First-principles data

hybrid DFT (HSE06) gives InGa₃As₃Sb (space group P3m1) a volume per atom of 25.8 Å³/atom.
ωB97X predicts that MgSc2GeO6 (space group R-3) (on the lattice of MgY2GeO6) has a theoretical direct band gap of 11.38 eV.
hybrid DFT (HSE06) gives Ta₅Pt (space group P2/m) a D(E) averaged from about 0.4 eV below to about 0.4 eV above E_F of 0.649 states/eV per atom.
hybrid DFT (HSE06) gives V₃Ge (space group P4/mmm) a theoretical band-gap energy of 0.00 eV. When V3Ge (Pm-3n) is measured, the band gap is 0 eV (a metal, no gap).
PET-OMAD-S (machine-learned potential) gives ZnHgTi2O6 (space group R3) (+1.2% uniaxial strain along [0001]) a volume per atom of 11.2 Å³/atom.
DFT (r2SCAN) gives SrTiIrIn (space group F-43m) a volume per atom of 19.7 Å³/atom.
DFT-PBEsol gives Cu₂GaBTe₄ (space group I-4) (+1% uniaxial strain parallel to [100]) (remark: without LO-TO splitting) a maximum zone-center phonon frequency (no LO-TO splitting) of 491 cm-1.
DFT-PBEsol gives TaPt6Sn (space group P4/mmm) a D(E) averaged from about 0.2 eV below to about 0.2 eV above E_F of 0.538 states/eV per atom, a modulus of rigidity (Hill average) of 76.19 GPa, a Young's modulus E in the Hill approximation of 207.2 GPa, an elastic constant C11 of 355.1 GPa, an elastic constant C12 of 201.7 GPa and an elastic constant C13 of 192.9 GPa.
DFT (r2SCAN) predicts that Au₃AsTe₄ (space group I-42m) (remark: without LO-TO splitting) has a maximum zone-center phonon frequency (no LO-TO splitting) of 170 cm-1.
EAM (force field) gives MgZr₃ (space group I4/mmm) (biaxially strained by -0.75% in the (001) plane) a volume per atom of 22.4 Å³/atom.
SevenNet-0 (machine-learned potential) gives MgYScAu₂ (space group I-4m2) a volume per atom of 23.1 Å³/atom.
DFT-PBEsol gives TaMnIrAl (space group F-43m) (+1.5% [111] uniaxial strain, lateral dimensions fixed) a theoretical band-gap energy of 0.00 eV.
DFT (LDA) gives CsKGaInCl₆ (space group R3) an electron effective mass of 0.40 m_0.
optB88-vdW gives GaAlNP (space group P-4m2) (remark: doubtful: it includes the strain energy of another functional's geometry) a formation energy per atom of -0.66 eV atom⁻¹.
r²SCAN+rVV10 predicts that Cs₃RbPd₂Te₄ (space group C2) (remark: doubtful: it includes the strain energy of another functional's geometry) has a formation energy per atom of -0.96 eV atom⁻¹.
DFT-PBEsol gives CaMgSe₂ (space group P4/mmm) a longitudinal acoustic velocity (polycrystalline average) of 5.156 km/s, a transverse sound velocity v_t of the polycrystalline aggregate of 3.046 km/s and an elastic-constant Debye temperature T_D of 353.4 K.
DFT (r2SCAN) predicts that ordered Si₀.₅Ge₀.₅O₂ (space group Cc) (biaxially strained by -0.8% in the (001) plane) (remark: without LO-TO splitting) has a maximum zone-center phonon frequency (no LO-TO splitting) of 1120 cm-1.
DFT (r2SCAN) gives Ga₅Al₂P₃Sb₄ (space group R3m) (at 4.5 GPa) a volume per atom of 23.6 Å³/atom.
PET-OMAD-S (machine-learned potential) predicts that Cu₂InGaSe₂Te₂ (space group C2) (biaxially strained by +3% in the (001) plane) (remark: without LO-TO splitting) has a maximum zone-center phonon frequency (no LO-TO splitting) of 197 cm-1.
PET-OMAD-S (machine-learned potential) gives SnCd₃Te₄ (space group I-42m) (remark: doubtful: the cell is unstable against strain in DFT) an elastic constant C11 of 41.72 GPa, an elastic constant C12 of 35.55 GPa, an elastic constant C13 of 34.56 GPa, an elastic constant C33 of 40.58 GPa and an elastic constant C44 of -151.9 GPa.
DFT (LDA) gives FeB-type MnB (space group Pnma) (biaxially strained by +2% in the (100) plane) a magnetic moment per atom of 0.98 μ_B/atom. When unstrained MnB (Pnma) is measured, the saturation moment per atom is 0.96 μB (0 K).
SevenNet-0 (machine-learned potential) gives MgHgIn2F10 (space group P-1) an incompressibility of 27 GPa.
r²SCAN+D4 predicts that PNO (space group I212121) has a static dielectric constant ε_0 of 6.0.
PET-OMAD-S (machine-learned potential) gives BaSr₃Pd (space group Pm-3m) a formation energy per atom of -0.25 eV atom⁻¹.
r²SCAN+rVV10 gives CGe₃Si (space group Imm2) a formation energy per atom of 0.43 eV atom⁻¹.
PET-MAD-S 1.6 (machine-learned potential) gives Ti₂Nb₂C₃N (space group Cmmm) a modulus of rigidity (Hill average) of 164.5 GPa, a Young's modulus E in the Hill approximation of 403.2 GPa, a Poisson's ratio (Voigt–Reuss–Hill average) of 0.225, a longitudinal acoustic velocity (polycrystalline average) of 8.489 km/s, a transverse sound velocity v_t of the polycrystalline aggregate of 5.055 km/s and an elastic-constant Debye temperature T_D of 756.3 K.
DFT (LDA) predicts that CuAlSnTe₄ (space group I-4) has a theoretical band-gap energy of 0.00 eV.
DFT (r2SCAN) predicts that Ag₂NiSi (space group P6₃/mmc) has a volume per atom of 15.3 Å³/atom.
r²SCAN+D3(BJ)-ATM predicts that RbIn2 (space group Imma) has a D(E) averaged from about 0.2 eV below to about 0.2 eV above E_F of 0.623 states/eV per atom.
DFT-PBEsol gives FrLi₃S₂ (space group P-3m1) a wavenumber of the lowest-lying optical phonon at the Brillouin zone centre (negative if imaginary) of -68.67 cm-1, an orientationally averaged electronic relative permittivity ε_r,∞ of 3.080, a polarization-averaged long-wavelength refractive index of 1.755 and a double refraction (n_e − n_o) of -0.065.
DFT-PBEsol gives YScAu₂Ge₂ (space group P3m1) a cell length a of 4.360 Å, a lattice constant c of 7.008 Å, a theoretical density of 9.688 g/cm^3 and an avg. NN distance r_NN of 2.689 Å.
AK13 gives Be₂C₃ (space group Pnnm) an orientationally averaged electronic relative permittivity ε_r,∞ of 6.694 and a polarization-averaged long-wavelength refractive index of 2.587.